Compound, Space group, Functional, Result, measured
Tl4Nb2S11, C2, r2SCAN, calculated density 4.64 g/cm3; decomposition energy (negative if stable) 27 meV/atom; cohesive energy 3.80 eV/atom, -
CuCd3InS5, P1, HSE06, theoretical minimum direct band gap 1.43 eV; theoretical energy gap including spin-orbit interaction 1.43 eV, -
CsTi4Ta6In4, P4/mmm, PBEsol, calculated density 8.94 g/cm3; decomposition energy (negative if stable) 107 meV/atom; N(EF) 1.13 per eV per atom, -
Tl4SrTeSe2, I4/mcm, r2SCAN+rVV10, calculated density 8.11 g/cm3; decomposition energy (negative if stable) 32 meV/atom; cohesive energy 3.26 eV/atom, -
RaAg2SnS4, P3_121, DD-r2SCANH with spin-orbit coupling, minimum direct energy gap less the fundamental gap with the dielectric-dependent hybrid DD-r²SCANH 0.16 eV, -
Mg21Ta10N30, Cm, r2SCAN, shear modulus 115 GPa; Young's modulus of elasticity 287 GPa, -
CoNi2Al3Si4, I4/mmm, r2SCAN, calculated density 4.67 g/cm3; decomposition energy (negative if stable) 85 meV/atom; cohesive energy 4.71 eV/atom; N(EF) 0.21 per eV per atom, -
Hf3Te4(21-30) slab, P6_3/m, r2SCAN+rVV10, surface formation energy 0.8 J m-2, -
Li2ZnMo2O8, P1, r2SCAN+U, ΔHf -2.0 eV/atom, -
NaCaAlAs2, Cmc2_1, r2SCAN+rVV10, magnetization M 0.0 μB/atom, -
GaSnTaO6, P4_2nm, r2SCAN0, theoretical minimum direct band gap 5.16 eV; calculated density 7.80 g/cm3; decomposition energy (negative if stable) 31 meV/atom, -
chalcopyrite CuAlS2, I-42d, HSE06+D3, cell volume per atom 18 Å³ per atom, volume 18.38 Å³/atom (diffraction)